DFT results

Q: What does r2SCAN+SOC give for Cu2TlAlS4 (I-4)?
A: The enthalpy of formation is -0.65 eV per atom.

Task: estimate the LDA result for rhombohedral Zr2PdAl3 (R-3m) (remark: doubtful: it includes the strain energy of another functional's geometry).
Answer: enthalpy of formation -0.71 eV per atom

Task: estimate the PET-MAD-S 1.6 (machine-learned potential) result for chalcopyrite AgTlSe2 (I-42d).
Answer: volume per atom 29.1 A^3/atom
In experiments on AgTlSe2 (P-31m), the volume is 28.01 Å³/atom (diffraction).

Q: What does r²SCAN give for tetragonal Ta2RhPd (P4/mmm)?
A: The volume per atom is 15.8 A^3/atom.